DFT results

When a 2D sheet of TiVTe₄ in P2/m (1-layer slab) is calculated with PBE+D3(BJ), the density of states within about 0.2 eV of the Fermi level is 0.558 states/eV per atom, the spin polarisation near the Fermi level is 30.29 % and the largest spin moment on one atom is 1.287 μB.
When a neutral Te vacancy (next to 3 Sb) in a sheet of SbInSeTe2 (35-atom cell, from the pure elements) is calculated with DFT (PBEsol), the defect formation energy is 1.3 eV.
When Al₄As₃P in P4̄3m is calculated with DFT (PBEsol) (remark: doubtful), the mean electronic relative permittivity is 9.255 and the long-wavelength refractive index (mean over directions) is 3.042.
When the (100) surface of RhCuF8 in Imm2 (9.3 Å film) is calculated with r2SCAN+rVV10 (remark: doubtful: it includes the strain energy of another functional's geometry), the surface energy is 1.0 J/m².
When a 2D sheet of Sn₂Pt₂Se₇S is calculated with DFT (PBEsol), the energy of mixing from SnPtS4 and SnPtSe4 as such sheets is 5.804 meV/atom.
We ran DFT (PBE) on TiIrSi₂ in P2₁/m (remark: doubtful: it includes the strain energy of another functional's geometry) and found that its energy of formation is -0.6 eV per atom.
We ran r2SCAN meta-GGA on rhombohedral perovskite LaCuO₃(112̄0) surface (5.5 Å thick film) and found that its work function is 6.4 eV.
When GaAlNP in R3m is calculated with MS2, the computed band gap is 0.0 eV.
When a sheet of BiSbTe3 is calculated with DFT (PBEsol), the lattice constant a is 4.278 Å, the lattice constant b is 7.419 Å and the height between the outermost atoms is 7.436 Å.
When Ni₂Cu₃(001) surface in C2/m (4.0 Å thick film) is calculated with DFT (PBE), the work function is 4.6 eV.
When Cd₃SSeTe in Imm2 is calculated with MACE-MPA-0 (machine-learned potential), the lowest optical phonon at the zone centre (negative if imaginary) is 35.04 cm⁻¹.
We ran r2SCAN+D3(BJ) on the (001) surface of Sr in Fm-3m (9.0 Å film) and found that its computed band gap is 0.0 eV. Experimentally, bulk Sr (Fm-3m) has a band gap of 0 eV (a metal, no gap).
We ran HSE06 hybrid DFT on a neutral Li monovacancy (V_Li) in Li₄PH in C2/c (24 atoms per supercell) and found that its computed widest gap near the Fermi level is 0.705 eV and its computed gap between filled and empty levels is 0.000 eV.
We ran DFT (PBE) on Cu-site Cd (Cd_Cu) in 3R-CuInO₂ (1/7 substitution) and found that its substitution energy is 0.1 eV.
We ran r2SCAN+rVV10 on a sheet of Pt3SeS5 in R3 (2 layers) (remark: doubtful) and found that its electron affinity is 5.0 eV.
We ran HSEsol on the (010) surface of brannerite-type CdV2O6 in C2/m (7.1 Å film) and found that its computed smallest direct gap is 3.647 eV.
We ran SevenNet-0 (machine-learned potential) on TaNbN in P3m1 (remark: without LO-TO splitting) and found that its top optical phonon is 466 cm⁻¹.
When S-site I (I_S) (next to 3 W) in WMoS₄ in P6̄m2 (1/16 substitution) is calculated with r2SCAN+rVV10, the substitution energy is 2.6 eV.
When Li₂AgSn₂(001) surface in I4₁/amd (9.9 Å thick film) is calculated with DFT (PBE) (remark: doubtful: it includes the strain energy of another functional's geometry), the surface energy is 1.0 J/m².
When WMo₂(010) surface in Fmmm (6.7 Å thick film) is calculated with r2SCAN meta-GGA, the mean distance to the nearest neighbour is 2.674 Å, the distance between the film's outermost nuclei is 4.317 Å and the shortest distance between two atoms is 2.673 Å.
When Te substituting for P in Y2PCl3 in P4/mmm (1 in 4) is calculated with PET-OMat-S (machine-learned potential), the substitution energy is -0.8 eV.
We ran HSE06@PBE on a (100) slab of stishovite (SiO₂) (14.8 Å thick film) and found that its computed smallest direct gap is 6.519 eV. In the lab, bulk SiO2 (P42/mnm) shows an optical gap of 8.75 eV (single crystal, 290 K, optical absorption threshold).
We ran optB88-vdW on LaCeNi₅Cu₅ in Amm2 and found that its density of states within about 0.4 eV of the Fermi level is 1.046 states/eV per atom.
We ran SCAN on wurtzite ZnS (remark: doubtful: it includes the strain energy of another functional's geometry) and found that its energy of formation is -1.0 eV per atom. In the lab, ZnS (F-43m) shows a formation enthalpy of -206 kJ/mol (298 K, thermochemical tables).
We ran DFT (PBE) on Nb-site Hf (Hf_Nb) in NbMoN₂ in Pmm2 (1/8 substitution) and found that its substitution energy is -1.0 eV.
When Pt-site Ag (Ag_Pt) (site 2 of 4) in TiPtSi₂ in Pm (1/8 substitution) is calculated with DFT (PBE) (remark: doubtful: it includes the strain energy of another functional's geometry), the substitution energy is 1.8 eV.
We ran DFT (PBE) on VN(110) surface in F4̄3m (4.6 Å thick film) and found that its surface energy is 1.5 J/m².
We ran DFT (PBEsol) on zinc-blende SiGe(110) surface in F4̄3m (15.7 Å film with H-terminated surfaces) and found that its electron affinity is 3.6 eV.
We ran r2SCAN meta-GGA on Si-site Sb (Sb_Si) in Mg₂SnSiN₄ in I4̄ (1/4 substitution) (remark: doubtful: it includes the strain energy of another functional's geometry) and found that its substitution energy is 5.6 eV.
When NbSiC₂ in P6₃mc is calculated with PET-OMAD-S (machine-learned potential), the lowest optical phonon at the zone centre (negative if imaginary) is 66.80 cm⁻¹.
We ran DFT-LDA on the (110) surface of rock-salt CaSe in Fm-3m (10.5 Å film) and found that its ionization potential is 4.4 eV.
When Cd₂Zn₂SSe₃ in Pm is calculated with MACE-MPA-0 (machine-learned potential), the elastic Debye temperature is 218.8 K.